SrH$_{2}$PbO$_{2}$BrCl (space group Cm, no. 8) by rMGGAC → calculated lowest direct band-gap energy E$_{dir}$ 3.979 eV
GaSb-I by DSH+SOC → calculated energy gap 0.6 eV [expt.: band gap = 0.8 eV (80 K, optical absorption edge)]
CoNiHg$_{2}$ (space group P4/mmm, no. 123) by HSE (remark: not the ground state) → density of states within about 0.2 eV of the Fermi energy 0.351 states/eV per atom, spin polarization around the Fermi energy -28.53 %, maximum site-projected spin moment 1.981 Bohr magnetons
BSe (space group R-3m, no. 166) by DFT-LDA → atomic volume 16 Å³ per atom